Calculated properties

revPBE+D3 predicts that SrMn2As2 in P-3m1, #164 has a lattice constant a of 4.145 Å and a lattice constant c of 7.163 Å. In the lab, it shows a = 4.306, c = 7.315 Å (X-ray diffraction).

optB88-vdW predicts that blue vitriol (CuSO4·5H2O) has a lattice constant a of 5.999 Å, a lattice constant b of 6.031 Å, a lattice constant c of 10.700 Å, a cell angle α of 77.64 degrees, a cell angle β of 82.38 degrees and a cell angle γ of 73.03 degrees. Experiment gives it a = 5.968, b = 6.096, c = 10.637 Å (single crystal, 100 K, single-crystal X-ray diffraction, on the paper's own axes).

optB88-vdW predicts that cubic cadmium indium sulfide has a lattice constant a of 10.990 Å. As measured, CdIn2S4 (Fd-3m) has a = 10.82 Å.

DFT-r2SCAN gives barite-type lead sulfate a lattice constant a of 8.450 Å, a lattice constant b of 5.421 Å and a lattice constant c of 6.978 Å. As measured, it has a = 8.48 Å (synchrotron powder XRD, on the paper's own axes).

B3LYP predicts that rock-salt ytterbium phosphide has a lattice constant a of 5.649 Å. When it is measured, a = 5.555 Å (NaCl type).

r²SCANh predicts that ErFeO3 in Pnma has a lattice constant a of 5.558 Å, a lattice constant b of 7.550 Å and a lattice constant c of 5.211 Å. As measured, ErFeO3 (Pnma) has a = 5.582, b = 7.591, c = 5.263 Å (diffraction, on the paper's own axes).

PBE+D3 gives chiolite (Na5Al3F14) a lattice constant a of 7.042 Å and a lattice constant c of 10.451 Å. As measured, it has a = 7, c = 10.39 Å (chiolite, powder, 298 K, X-ray diffraction).

vdW-DF3-opt2 predicts that CaAl4O7 (calcium dialuminate) in C2/c, #15 has a lattice constant a of 12.859 Å, a lattice constant b of 8.908 Å, a lattice constant c of 5.463 Å and a cell angle β of 106.14 degrees. Measurements on CaAl4O7 (C2/c) find a = 12.894, b = 8.89, c = 5.449 Å (powder, X-ray diffraction, on the paper's own axes).

DFT-HSE06 gives tetragonal pentavanadium trisilicide a lattice constant a of 9.302 Å and a lattice constant c of 4.670 Å. When V5Si3 (I4/mcm) is measured, a = 9.428, c = 4.756 Å (tetragonal, W5Si3 type, high-temperature phase).

r²SCAN+D3 gives NiNb2O6 (nickel niobate) in Pbcn, #60 a lattice constant a of 13.998 Å, a lattice constant b of 5.665 Å and a lattice constant c of 5.001 Å. Measurements on NiNb2O6 (Pbcn) find a = 14.022, b = 5.675, c = 5.015 Å (diffraction, on the paper's own axes).

BLYP gives Li2PbGeS4 in I-42m, #121 a lattice constant a of 6.472 Å and a lattice constant c of 8.850 Å. Measurements on it find a = 6.522, c = 7.76 Å.

r²SCAN-L gives Cs3Nb2AsSe11 in Cc a lattice constant a of 15.444 Å, a lattice constant b of 14.052 Å, a lattice constant c of 10.346 Å and a cell angle β of 97.90 degrees.

LAK gives LuAu2 in I4/mmm, #139 a lattice constant a of 3.718 Å and a lattice constant c of 9.115 Å. In experiments on it, a = 3.623, c = 8.875 Å (MoSi2 type).

r²SCAN0 predicts that monoclinic chromium(III) chloride has a lattice constant a of 6.001 Å, a lattice constant b of 10.391 Å, a lattice constant c of 6.361 Å and a cell angle β of 107.68 degrees. Experiment gives it a = 5.96, b = 10.319, c = 6.116 Å (monoclinic, powder, 293 K, neutron diffraction, on the paper's own axes).

r²SCAN+rVV10 predicts that MoPt2-type VPt2 in Immm, #71 has a lattice constant a of 2.719 Å, a lattice constant b of 3.810 Å and a lattice constant c of 8.329 Å. Measurements on it find a = 2.73, b = 3.8, c = 8.323 Å (diffraction, on the paper's own axes).

r²SCAN+D4 gives rock-salt TiN in Fm-3m a lattice constant a of 4.220 Å. As measured, TiN (Fm-3m) has a = 4.225 Å (NaCl type (B1)).

BLYP gives CsCuZrS3 in Cmcm, #63 a lattice constant a of 3.890 Å, a lattice constant b of 16.023 Å and a lattice constant c of 10.082 Å. Measurements on it find a = 3.781 Å (single crystal, 293 K, single-crystal X-ray diffraction, on the paper's own axes).

r²SCANh predicts that Pd2Al in Pnma has a lattice constant a of 5.411 Å, a lattice constant b of 4.056 Å and a lattice constant c of 7.787 Å.

PBE0 predicts that Ba5Ta4O15 in P-3m1 has a lattice constant a of 5.791 Å and a lattice constant c of 11.859 Å. Experimentally, it has a = 5.79, c = 11.75 Å (Ba5Ta4O15 type).

SCAN predicts that monoclinic indium tantalate has a lattice constant a of 4.832 Å, a lattice constant b of 5.787 Å, a lattice constant c of 5.148 Å and a cell angle β of 91.25 degrees. When it is measured, a = 4.826, b = 5.775, c = 5.155 Å (wolframite, powder XRD, on the paper's own axes).

r²SCAN+rVV10 gives full-Heusler Pd2MnSn a lattice constant a of 6.362 Å. In the lab, it shows a = 6.38 Å (L21, 298 K).

AM05 gives alpha-magnesium hydride in P4_2/mnm, #136 a lattice constant a of 4.503 Å and a lattice constant c of 3.016 Å. Measurements on it find a = 4.517, c = 3.021 Å (diffraction).

r²SCAN+rVV10 gives BaTe4O9 in C2/c, #15 a lattice constant a of 19.352 Å, a lattice constant b of 4.494 Å, a lattice constant c of 23.175 Å and a cell angle β of 113.22 degrees.

B3LYP gives cubic germanium telluride in Fm-3m, #225 a lattice constant a of 6.135 Å. In the lab, GeTe (Fm-3m) shows a = 5.986 Å (diffraction).

revPBE gives B2 CuZn a lattice constant a of 2.991 Å. In the lab, it shows a = 2.95 Å (β' (β-brass), CsCl type, 298 K).

DFT-r2SCAN predicts that BeAl2O4 (beryllium aluminate) in Pnma, #62 has a lattice constant a of 9.399 Å and a lattice constant b of 5.470 Å. Experiment gives BeAl2O4 (Pnma) a = 9.402, b = 5.475, c = 4.426 Å (diffraction, on the paper's own axes).

r²SCAN0 gives Sn4As3 in R-3m, #166 a lattice constant a of 4.078 Å and a lattice constant c of 36.995 Å. When it is measured, a = 4.087, c = 36.045 Å (X-ray diffraction).

DFT-PBEsol predicts that Re3B in Cmcm has a lattice constant a of 2.881 Å, a lattice constant b of 9.329 Å and a lattice constant c of 7.268 Å. As measured, Re3B (Cmcm) has a = 2.89, b = 9.313, c = 7.258 Å (diffraction, on the paper's own axes).

DFT (LDA) gives TlAgSe2 in P-31m, #162 (remark: it relaxed far from the starting structure) a lattice constant a of 10.015 Å and a lattice constant c of 7.265 Å. In the lab, it shows a = 9.7, c = 8.25 Å (298 K).

PBE0 predicts that V2C in Pbcn has a lattice constant a of 4.440 Å, a lattice constant b of 5.764 Å and a lattice constant c of 4.931 Å. In experiments on it, a = 4.567, b = 5.744, c = 5.026 Å (diffraction, on the paper's own axes).

PBE0 gives Ni2HfGa in Fm-3m, #225 a lattice constant a of 6.039 Å. When it is measured, a = 6.045 Å (diffraction).

PBE0 gives B2 HfCo in Pm-3m a lattice constant a of 3.207 Å. Measurements on HfCo (Pm-3m) find a = 3.165 Å (primitive cubic, powder, mechanically alloyed).